Computed values

| crystal | space group | system | theory | remark | result | experiment |
|---|---|---|---|---|---|---|
| CSi7(010) surface | Cm | 3.6 Å film | r²SCAN | - | ionization potential 5.23 eV | - |
| TiHfSr2O6 | I4/m | - | RPBE | doubtful | direction-averaged hole mass mh (harmonic mean) 2.092 mₑ | - |
| boron arsenide (BAs) | P3m1 | free-standing 2D crystal, 2 layers | rev-vdW-DF2 | - | cleaving energy 0.33 J m-2 | - |
| CrSi2 | I4/mmm | - | PBEsol | - | average volume per atom 11.6 Å3/atom | CrSi2 (P6422): volume 12.02 Å³/atom (diffraction) |
| Fe2CuNi | P4/mmm | (110) surface, 5.4 Å film | EAM (force field) | - | surface formation energy 1.60 J m-2 | - |
| AlSc2YN4 | I-4m2 | - | RPBE | doubtful: it includes the strain energy of another functional's geometry | ΔEf -1.52 eV/atom | - |
| ZrO2 | P42/nmc | (100) surface, 8.9 Å film | PBEsol | - | calculated Eg 3.03 eV | bulk ZrO2 (tetragonal, P42/nmc): band gap 5.8 eV |
| CuTi2(100) surface | I4/mmm | 7.2 Å film | LDA | - | density of electronic states g(E) within roughly 0.2 eV on either side of the Fermi level 1.225 states/eV per atom | - |
| ZnCu | R-3m | - | LDA | - | lattice parameter a 2.580 Å; lattice constant c 12.35 Å; mass density 9.020 g/cm³; nearest-neighbor distance averaged over all atoms 2.541 Å; smallest interatomic separation 2.541 Å | ZnCu (zhanghengite, Pm-3m): density 8.32 g/cm³ (calculated from X-ray cell) |
| Mo2Se3Te | P3m1 | neutral interstitial F atom, 24-atom cell | rev-vdW-DF2 | doubtful: the moment doesn't fit the electron count, so bands are partly filled on this k-mesh | net spin magnetisation per cell 0.877 μ_B; maximum local spin moment 0.167 μ_B | - |
| ZnMgSe2(11-20) surface | R3m | 8.1 Å film | RPBE | - | electron affinity 3.65 eV | - |
| Si6BiGe5 | P1 | close pair | PBE | doubtful: it includes the strain energy of another functional's geometry | binding energy Eb of the defect pair (negative for attraction) 0.074 eV | - |
| ScYN2(100) surface | P4/nmm | 5.0 Å film | r²SCAN | - | surface formation energy 2.83 J m-2 | - |
| PbAu2BaO4 | C2/m | - | PBE | - | minimum optical phonon frequency ω_min at the Γ point (imaginary modes negative) 45.36 cm⁻¹ | - |
| cubic indium phosphide | F-43m | - | GLLB-SC | - | direction-averaged hole mass mh (harmonic mean) 0.180 mₑ | hole mass 0.6 m_e (zincblende) |
| HfZrO4 | - | (010) film, about 10 Å thick (on the ordered crystal's own axes), with Se for the outermost O | LDA | - | electron affinity 4.82 eV | - |